First-principles data

DFT-LDA gives lithium osmate (LiOsO3) [No. 167] (+3% (0001) biaxial strain, out-of-plane dimension fixed) a computed bandgap of 0.00 eV.

In experiments on GaSb (P63mc), the band gap is 0.84 eV (nanostructure, monochromated valence EELS onset). B3LYP predicts that wurtzite GaSb [P63mc] (remark: doubtful: the run may have ended in a false, metastable or unconverged electronic or spin state) has a computed bandgap of 0.00 eV.